DFT results

When barium manganese fluoride in Cmc2₁ is calculated with r2SCAN+U, the maximum atomic magnetic moment μ_max is 4.20 Bohr magnetons, the magnetization is 0.00 T and the min(E_non-FM) − E_FM is -15 meV per magnetic atom. Experimentally, BaMnF4 (Cmc21) has an ordered moment of 4.8 μB (for Mn, neutron diffraction). We ran DFT-r2SCAN on AlAuTi in P6₃/mmc and found that its maximum atomic magnetic moment μ_max is 0.81 Bohr magnetons, its magnetization is 0.00 T, its absolute value of the spin polarization at E_F is 0.00 % and its min(E_non-FM) − E_FM is -13 meV per magnetic atom. When Heusler InFeCo₂ in Fm3̄m is calculated with DFT-r2SCAN, the maximum atomic magnetic moment μ_max is 3.06 Bohr magnetons, the magnetization is 1.22 T, the absolute value of the spin polarization at E_F is 44 % and the min(E_non-FM) − E_FM is 108 meV per magnetic atom. We ran DFT-r2SCAN on CsGd2CuTe4 in C2/m (remark: the magnetic order is undecided) and found that its maximum atomic magnetic moment μ_max is 7.03 Bohr magnetons, its magnetization is 0.10 T and its min(E_non-FM) − E_FM is -2 meV per magnetic atom. We ran r2SCAN+U+rVV10 on cupromolybdite (Mo₂Cu₃O₉) and found that its maximum atomic magnetic moment μ_max is 0.73 Bohr magnetons, its magnetization is 0.00 T and its min(E_non-FM) − E_FM is -12 meV per magnetic atom. Measurements on it find an ordered moment of 0.74 μB (for Cu, the largest of the copper sites' moments, at 1.6 K, by neutron diffraction, on a powder). When L12 Pt₃Ni is calculated with DFT-r2SCAN, the maximum atomic magnetic moment μ_max is 1.08 Bohr magnetons, the magnetization is 0.00 T, the absolute value of the spin polarization at E_F is 0.00 % and the min(E_non-FM) − E_FM is -24 meV per magnetic atom. We ran DFT-r2SCAN on GdNi3Al9 in R32 and found that its maximum atomic magnetic moment μ_max is 7.12 Bohr magnetons, its magnetization is 0.00 T, its absolute value of the spin polarization at E_F is 0.00 % and its min(E_non-FM) − E_FM is -12 meV per magnetic atom. We ran DFT-r2SCAN on orthorhombic yttrium orthoferrite and found that its maximum atomic magnetic moment μ_max is 3.80 Bohr magnetons, its magnetization is 0.00 T and its min(E_non-FM) − E_FM is -279 meV per magnetic atom. Measurements on it find a saturation magnetisation of 0.0106 T (orthoferrite, weak net moment of canted antiferromagnet). We ran DFT-r2SCAN on Mn2Pd9Bi in P4/mmm (remark: the magnetic order is undecided) and found that its maximum atomic magnetic moment μ_max is 4.19 Bohr magnetons, its magnetization is 0.61 T, its absolute value of the spin polarization at E_F is 20 % and its min(E_non-FM) − E_FM is 2 meV per magnetic atom. When Co₃Si in P6₃/mmc is calculated with DFT-r2SCAN, the maximum atomic magnetic moment μ_max is 1.43 Bohr magnetons, the magnetization is 1.09 T, the absolute value of the spin polarization at E_F is 28 % and the min(E_non-FM) − E_FM is 15 meV per magnetic atom. When SnNi₂O₄ in Fd3̄m is calculated with r2SCAN+U, the maximum atomic magnetic moment μ_max is 1.70 Bohr magnetons, the magnetization is 0.00 T and the min(E_non-FM) − E_FM is -4 meV per magnetic atom. We ran DFT-r2SCAN on Fe₅GeB₂ in I4/mcm and found that its maximum atomic magnetic moment μ_max is 2.63 Bohr magnetons, its magnetization is 1.66 T, its absolute value of the spin polarization at E_F is 44 % and its min(E_non-FM) − E_FM is 23 meV per magnetic atom.